PBE0@PBE predicts that MgZnHgTe3 [Imm2, No. 44] (-2% isotropic strain within the (001) plane) has a calculated bandgap energy of 2.14 eV.
r²SCAN gives ZrPtNi2Si4 [Pm, No. 6] a volume per atom of 14.6 Å³ per atom.
GGA-PBEsol predicts that K2MgO2 [Immm] (remark: without LO-TO splitting) has a highest phonon wavenumber at q = 0 (without LO–TO splitting) of 499 1/cm.
GGA-PBE gives GaAlAsSb [R3m, No. 160] (+1.6% isotropic strain within the (0001) plane) a volume per atom of 27.3 Å³ per atom.
PET-OMAD-S (machine-learned potential) predicts that WReTe4 [P-6m2] (remark: doubtful: it includes the strain energy of another functional's geometry) has a formation energy of 0.11 eV per atom.
GGA-PBE predicts that CdGeSeTe [R3m] has a volume per atom of 25.9 Å³ per atom.
rev-vdW-DF2 gives NaBS2 [Pmc2_1, No. 26] a m_e* of 0.92 m0.
WC predicts that KBiTe2 [R-3m, No. 166] (-0.8% isotropic strain within the (0001) plane) (remark: doubtful) has a m_h* (harmonic average over directions) of 1.168 m0.
r²SCAN predicts that A15 Cr3Pt [Pm-3n] (started as P42/mmc) has a volume per atom of 12.4 Å³ per atom. In the lab, Cr3Pt (Pm-3n) shows a volume of 13.08 Å³/atom (diffraction).
MACE-MPA-0+D3(BJ) (machine-learned potential) predicts that In4Sb3P [P-43m] has a bulk modulus B_0 of 48 GPa.
GGA-PBEsol predicts that anti-La2O3-type Mg3Sb2 (ε_[0001] = +0.8%, uniaxial) has an a-axis length of 4.548 Å, a cell length c of 7.237 Å, a density ρ of 4.052 g/cm³, a mean nearest-neighbour (NN) spacing of 2.878 Å, a shortest Sb–neighbor distance in the first coordination shell of 2.825 Å and a maximum distance from Sb to its first-shell neighbors of 3.087 Å. In the lab, unstrained Mg3Sb2 (hexagonal, P-3m1) shows a density of 4 g/cm³. In the lab, unstrained Mg3Sb2 (trigonal A-type La2O3 structure, P-3m1) shows a = 4.573, c = 7.229 Å (298 K).
GGA-PBE gives Pt2NiGe2 [Amm2, No. 38] (at 5 gigapascals) a volume per atom of 15.1 Å³ per atom.
r²SCAN gives PdAu6CuIn2 [P3m1, No. 156] (remark: doubtful: it includes the strain energy of another functional's geometry) a formation energy of -0.07 eV per atom.
PBE0 predicts that ZnGeN2 [P21/c] has a calculated E_g^dir of 3.456 eV. In the lab, ZnGeN2 (Pna21) shows a band gap of 3.3 eV (approximate value).
GGA-PBE predicts that a free-standing 2D crystal of Sb4Se3Te3 (uniaxial strain of +2.25% parallel to the shortest primitive vector) has a conduction band minimum below the vacuum level of 4.80 eV.
GGA-PBEsol gives TiNbO4 [I-4m2, No. 119] (under +3.38% shear between [100] and [001]) a mean nearest-neighbour (NN) spacing of 1.977 Å, a shortest Ti–neighbor distance in the first coordination shell of 1.966 Å and a maximum distance from Ti to its first-shell neighbors of 2.013 Å.